DFT results

With r2SCAN shifted to the HSE06 gap, we obtain for Na$_{2}$DyYS$_{4}$ in P2/m a n$_{∞}$ of 2.21, an ion-clamped dielectric constant of 4.88, an optical constant n at 589 nm of 2.31, a long-wavelength birefringence of 0.110, a birefringence value (Δn) at λ = 589 nm of 0.136 and a V$_{d}$ of 16.
Calculations on CoV3O8 in P1 with r2SCAN+U shifted to the HSE06 gap yield a n$_{∞}$ of 1.87, an ion-clamped dielectric constant of 3.50, an optical constant n at 589 nm of 2.06, a long-wavelength birefringence of 0.034, a birefringence value (Δn) at λ = 589 nm of 0.058 and an absorption threshold for vertical transitions at α = 1 μm⁻¹ of 2.29 eV.
With r2SCAN shifted to the HSE06 gap+SOC, we obtain for RbAuC$_{2}$ in P4/mmm a n$_{∞}$ of 1.98, an ion-clamped dielectric constant of 3.93, an optical constant n at 589 nm of 2.13, a long-wavelength birefringence of 0.712, a birefringence value (Δn) at λ = 589 nm of 0.952 and an absorption threshold for vertical transitions at α = 1 μm⁻¹ of 2.86 eV.
With r2SCAN+rVV10 shifted to the HSE06 gap, we obtain for Cs2VTeSe2 in C2/m a n$_{∞}$ of 2.19, an ion-clamped dielectric constant of 4.81, an optical constant n at 589 nm of 2.46, a long-wavelength birefringence of 0.347, a birefringence value (Δn) at λ = 589 nm of 0.639 and an absorption threshold for vertical transitions at α = 1 μm⁻¹ of 2.15 eV.
With r2SCAN+rVV10 shifted to the HSE06 gap, we obtain for PdSe$_{6}$Br$_{2}$ in P$\bar{1}$ a n$_{∞}$ of 2.80, an ion-clamped dielectric constant of 7.82, an optical constant n at 589 nm of 3.34, a long-wavelength birefringence of 0.620, a birefringence value (Δn) at λ = 589 nm of 0.986 and an absorption threshold for vertical transitions at α = 1 μm⁻¹ of 2.00 eV.
With r2SCAN+rVV10 shifted to the HSE06 gap, we obtain for Sr$_{5}$MnS$_{6}$ in C2/m a n$_{∞}$ of 2.13, an ion-clamped dielectric constant of 4.52, an optical constant n at 589 nm of 2.21, a long-wavelength birefringence of 0.004, a birefringence value (Δn) at λ = 589 nm of 0.005 and a V$_{d}$ of 19.
Calculations on SiH$_{2}$Cl$_{6}$ in C2/c with r2SCAN+rVV10 shifted to the HSE06 gap yield a n$_{∞}$ of 1.63, an ion-clamped dielectric constant of 2.66, an optical constant n at 589 nm of 1.65, a long-wavelength birefringence of 0.051, a birefringence value (Δn) at λ = 589 nm of 0.053 and a V$_{d}$ of 53.
Calculations on GdYH$_{2}$Br$_{4}$ in P$\bar{6}$m2 with r2SCAN+rVV10 shifted to the HSE06 gap yield a n$_{∞}$ of 2.03, an ion-clamped dielectric constant of 4.10, an optical constant n at 589 nm of 2.07, a long-wavelength birefringence of 0.064, a birefringence value (Δn) at λ = 589 nm of 0.074 and a V$_{d}$ of 31.
Calculations on Cr(NH$_{3}$)$_{2}$F$_{3}$ in C2/m with r2SCAN+U+rVV10 shifted to the HSE06 gap yield a n$_{∞}$ of 1.55, an ion-clamped dielectric constant of 2.40, an optical constant n at 589 nm of 1.56, a long-wavelength birefringence of 0.052, a birefringence value (Δn) at λ = 589 nm of 0.057 and a V$_{d}$ of 64.
Calculations on C$_{15}$H$_{8}$FNO$_{2}$ in P$\bar{1}$ with r2SCAN+rVV10 shifted to the HSE06 gap yield a n$_{∞}$ of 1.94, an ion-clamped dielectric constant of 3.77, an optical constant n at 589 nm of 2.06, a long-wavelength birefringence of 0.761, a birefringence value (Δn) at λ = 589 nm of 0.954 and a V$_{d}$ of 9.1.
With r2SCAN shifted to the HSE06 gap, we obtain for Li$_{6}$NBr$_{2}$Cl in I4/m a n$_{∞}$ of 1.84, an ion-clamped dielectric constant of 3.40, an optical constant n at 589 nm of 1.90, a long-wavelength birefringence of 0.002, a birefringence value (Δn) at λ = 589 nm of 0.006 and a V$_{d}$ of 20.
Calculations on CaScF$_{5}$ in Immm with r2SCAN shifted to the HSE06 gap yield a n$_{∞}$ of 1.41, an ion-clamped dielectric constant of 2.00, an optical constant n at 589 nm of 1.42, a long-wavelength birefringence of 0.028, a birefringence value (Δn) at λ = 589 nm of 0.029 and a V$_{d}$ of 87.
Calculations on Na$_{2}$IrH$_{5}$ in Pnma with r2SCAN shifted to the HSE06 gap yield a n$_{∞}$ of 2.01, an ion-clamped dielectric constant of 4.02, an optical constant n at 589 nm of 2.07, a long-wavelength birefringence of 0.045, a birefringence value (Δn) at λ = 589 nm of 0.056 and a V$_{d}$ of 22.
With r2SCAN shifted to the HSE06 gap, we obtain for CsNdF$_{4}$ in P4/mmm a n$_{∞}$ of 1.52, an ion-clamped dielectric constant of 2.32, an optical constant n at 589 nm of 1.53, a long-wavelength birefringence of 0.012, a birefringence value (Δn) at λ = 589 nm of 0.012 and a V$_{d}$ of 88.
Measurements on TlGaS2 (C2/c) find a refractive index of 2.51 (in the basal plane, 300 K, Wemple-DiDomenico fit to the index from reflection and transmission) and an electronic permittivity of 6.35 (in the basal plane, 300 K, Wemple-DiDomenico fit to the visible and near-infrared index). Calculations on monoclinic TlGaS2 in C2/c with r2SCAN+rVV10 shifted to the HSE06 gap yield a n$_{∞}$ of 2.54, an ion-clamped dielectric constant of 6.47, an optical constant n at 589 nm of 2.72, a long-wavelength birefringence of 0.090, a birefringence value (Δn) at λ = 589 nm of 0.117 and an absorption threshold for vertical transitions at α = 1 μm⁻¹ of 2.97 eV.
Calculations on C$_{6}$H$_{4}$ClN$_{3}$O$_{4}$ in P2$_{1}$ with r2SCAN+rVV10 shifted to the HSE06 gap yield a n$_{∞}$ of 1.97, an ion-clamped dielectric constant of 3.87, an optical constant n at 589 nm of 2.13, a long-wavelength birefringence of 0.490, a birefringence value (Δn) at λ = 589 nm of 0.665 and a V$_{d}$ of 5.7.
Calculations on Sr$_{3}$Po$_{2}$Se in P$\bar{3}$m1 with r2SCAN+rVV10 shifted to the HSE06 gap yield a n$_{∞}$ of 2.44, an ion-clamped dielectric constant of 5.96, an optical constant n at 589 nm of 2.69, a long-wavelength birefringence of 0.007, a birefringence value (Δn) at λ = 589 nm of 0.008 and an absorption threshold for vertical transitions at α = 1 μm⁻¹ of 2.63 eV.
With r2SCAN+rVV10 shifted to the HSE06 gap, we obtain for CsSrCdBr$_{5}$ in C2/c a n$_{∞}$ of 1.71, an ion-clamped dielectric constant of 2.94, an optical constant n at 589 nm of 1.75, a long-wavelength birefringence of 0.029, a birefringence value (Δn) at λ = 589 nm of 0.032 and a V$_{d}$ of 30.
With r2SCAN shifted to the HSE06 gap, we obtain for Bi3NF6 in Pbcm a n$_{∞}$ of 1.99, an ion-clamped dielectric constant of 3.95, an optical constant n at 589 nm of 2.04, a long-wavelength birefringence of 0.074, a birefringence value (Δn) at λ = 589 nm of 0.085 and a V$_{d}$ of 28.
With r2SCAN shifted to the HSE06 gap, we obtain for ilmenite-type MgSnO3 in R-3 a n$_{∞}$ of 1.84, an ion-clamped dielectric constant of 3.40, an optical constant n at 589 nm of 1.87, a long-wavelength birefringence of 0.040, a birefringence value (Δn) at λ = 589 nm of 0.042 and a V$_{d}$ of 41.
With r2SCAN+rVV10 shifted to the HSE06 gap, we obtain for C$_{10}$H$_{18}$I$_{2}$O$_{4}$Sn in C2/c a n$_{∞}$ of 1.73, an ion-clamped dielectric constant of 2.99, an optical constant n at 589 nm of 1.76, a long-wavelength birefringence of 0.046, a birefringence value (Δn) at λ = 589 nm of 0.050 and a V$_{d}$ of 30.
Calculations on Na$_{2}$TbPuTe$_{4}$ in P2/m with r2SCAN+rVV10 shifted to the HSE06 gap yield a n$_{∞}$ of 2.58, an ion-clamped dielectric constant of 6.68, an optical constant n at 589 nm of 2.82, a long-wavelength birefringence of 0.221, a birefringence value (Δn) at λ = 589 nm of 0.355 and an absorption threshold for vertical transitions at α = 1 μm⁻¹ of 1.82 eV.
With r2SCAN shifted to the HSE06 gap, we obtain for La$_{2}$PtO$_{4}$ in Cmce a n$_{∞}$ of 2.40, an ion-clamped dielectric constant of 5.77, an optical constant n at 589 nm of 2.64, a long-wavelength birefringence of 0.373, a birefringence value (Δn) at λ = 589 nm of 0.627 and an absorption threshold for vertical transitions at α = 1 μm⁻¹ of 2.65 eV.
With r2SCAN shifted to the HSE06 gap, we obtain for PrNdO$_{2}$Cl$_{2}$ in P4mm a n$_{∞}$ of 1.99, an ion-clamped dielectric constant of 3.95, an optical constant n at 589 nm of 2.02, a long-wavelength birefringence of 0.037, a birefringence value (Δn) at λ = 589 nm of 0.040 and a V$_{d}$ of 43.
Calculations on C$_{14}$H$_{16}$O in P$\bar{1}$ with r2SCAN+rVV10 shifted to the HSE06 gap yield a n$_{∞}$ of 1.72, an ion-clamped dielectric constant of 2.97, an optical constant n at 589 nm of 1.76, a long-wavelength birefringence of 0.248, a birefringence value (Δn) at λ = 589 nm of 0.283 and a V$_{d}$ of 29.
With r2SCAN shifted to the HSE06 gap, we obtain for Ag$_{2}$HgOCl$_{2}$ in Cmc2$_{1}$ a n$_{∞}$ of 2.04, an ion-clamped dielectric constant of 4.17, an optical constant n at 589 nm of 2.15, a long-wavelength birefringence of 0.147, a birefringence value (Δn) at λ = 589 nm of 0.173 and an absorption threshold for vertical transitions at α = 1 μm⁻¹ of 2.51 eV.
Calculations on La$_{2}$NiIrO$_{6}$ in P$\bar{1}$ with r2SCAN+U shifted to the HSE06 gap yield a n$_{∞}$ of 2.43, an ion-clamped dielectric constant of 5.92, an optical constant n at 589 nm of 2.36, a long-wavelength birefringence of 0.211, a birefringence value (Δn) at λ = 589 nm of 0.398 and an absorption threshold for vertical transitions at α = 1 μm⁻¹ of 1.65 eV.
Calculations on TlAuBr$_{2}$Cl$_{2}$ in C2/c with r2SCAN+rVV10 shifted to the HSE06 gap yield a n$_{∞}$ of 2.34, an ion-clamped dielectric constant of 5.48, an optical constant n at 589 nm of 2.75, a long-wavelength birefringence of 0.170, a birefringence value (Δn) at λ = 589 nm of 0.415 and an absorption threshold for vertical transitions at α = 1 μm⁻¹ of 2.38 eV.
Calculations on Ag2WSe4 in I-42m with r2SCAN+rVV10 shifted to the HSE06 gap yield a n$_{∞}$ of 2.80, an ion-clamped dielectric constant of 7.85, an optical constant n at 589 nm of 3.74, a long-wavelength birefringence of 0.002, a birefringence value (Δn) at λ = 589 nm of 0.447 and an absorption threshold for vertical transitions at α = 1 μm⁻¹ of 2.13 eV.
With r2SCAN+rVV10 shifted to the HSE06 gap, we obtain for C$_{4}$H$_{12}$N$_{2}$O$_{8}$P$_{2}$Zn$_{2}$ in P$\bar{1}$ a n$_{∞}$ of 1.62, an ion-clamped dielectric constant of 2.64, an optical constant n at 589 nm of 1.64, a long-wavelength birefringence of 0.018, a birefringence value (Δn) at λ = 589 nm of 0.019 and a V$_{d}$ of 75.
Calculations on Li$_{8}$GeO$_{6}$ in P6$_{3}$cm with r2SCAN shifted to the HSE06 gap yield a n$_{∞}$ of 1.63, an ion-clamped dielectric constant of 2.66, an optical constant n at 589 nm of 1.65, a long-wavelength birefringence of 0.004, a birefringence value (Δn) at λ = 589 nm of 0.005 and a V$_{d}$ of 51.
With r2SCAN+rVV10 shifted to the HSE06 gap, we obtain for AgV2F12 in P-1 a n$_{∞}$ of 1.79, an ion-clamped dielectric constant of 3.20, an optical constant n at 589 nm of 1.84, a long-wavelength birefringence of 0.112, a birefringence value (Δn) at λ = 589 nm of 0.128 and a V$_{d}$ of 19.